DFT results

Task: estimate the r²SCAN result for ordered Ga₀.₂₅Al₀.₇₅P₀.₇₅As₀.₂₅ (space group #6).
Answer: density 3.139 g/cm³, mean distance to the nearest neighbour 2.379 Å, lattice constant a 6.412 Å, lattice constant b 3.896 Å, lattice constant c 6.746 Å and β of the conventional cell 90.02 °

Q: What does MS-B86bl give for La2YTl3Se6 (space group C2/m)?
A: The hole mass (harmonic mean over directions) is 0.324 m_e.

Q: What does sX-LDA give for GeSi₂ (space group #141) (-2% strain applied along the [100] axis)?
A: The calculated band gap is 0.55 eV.

Task: estimate the rSCAN result for Co₇Rh (space group #225).
Answer: density of states within about 0.2 eV of the Fermi level 0.769 states/eV per atom, spin polarisation near the Fermi level -63.65 % and largest spin moment on one atom 1.959 μB

Q: What does HSE give for ZnScInO₄ (space group #160)?
A: The calculated band gap is 3.42 eV.

Task: estimate the r²SCAN result for CuPdSr₂ (space group #160).
Answer: lattice constant a 4.373 Å, lattice constant c 23.42 Å, density 4.435 g/cm³ and mean distance to the nearest neighbour 2.858 Å

Task: estimate the HSE06+D3 result for orthorhombic antimony triselenide (space group #62) (-2% isotropic strain within the (010) plane).
Answer: volume 26.7 Å³/atom
Experimentally, unstrained Sb2Se3 (Pnma) has a volume of 26.92 Å³/atom (diffraction).

Task: estimate the PET-OMat-S+D3(BJ) (machine-learned potential) result for Cd2Sn2NAs3 (space group C2).
Answer: volume 24.4 Å³/atom

Q: What does HSE give for Ru3Ir (space group Pmm2) (on the lattice of Ru3Ni)?
A: The density of states within about 0.2 eV of the Fermi level is 0.626 states/eV per atom and the mean Fermi velocity is 7.187 10⁵ m/s.

Q: What does EAM (force field) give for Co₄FeZr (space group #216)?
A: The shear modulus (Hill average) is 71.96 GPa, the Young's modulus (Hill average) is 192.2 GPa, the elastic constant C11 is 264.1 GPa, the elastic constant C12 is 159.4 GPa, the elastic constant C44 is 89.01 GPa and the highest zone-centre vibration of the computed cell is 448.0 cm⁻¹.

Q: What does SOGGA11 give for V3B4 (space group Immm) (-1% uniaxial strain along [100])?
A: The volume is 8.9 Å³/atom.
In experiments on unstrained V3B4 (Immm), the volume is 8.62 Å³/atom (295 K, diffraction).

Task: estimate the HSE12 result for A15 IrMo₃ (-2% strain applied along the [111] axis) (remark: without LO-TO splitting).
Answer: highest zone-center phonon frequency 231 cm-1

Q: What does SevenNet-0 (machine-learned potential) give for Ag3SeF (space group R3)?
A: The elastic constant C44 is 9.95 GPa, the Poisson's ratio (Hill average) is 0.401, the longitudinal speed of sound in a polycrystal is 2.652 km/s, the transverse speed of sound in a polycrystal is 1.078 km/s and the elastic Debye temperature is 130.9 K.

Q: What does GGA-PBEsol give for Pb₂Si₃ (space group #12)?
A: The elastic Debye temperature is 239.2 K.

Q: What does r²SCAN give for AgInSnTe2Se2 (space group P1)?
A: The mean electron effective mass is 0.13 m_e.

Task: estimate the HSE result for InIr₂Zr (space group #225).
Answer: calculated band gap 0.00 eV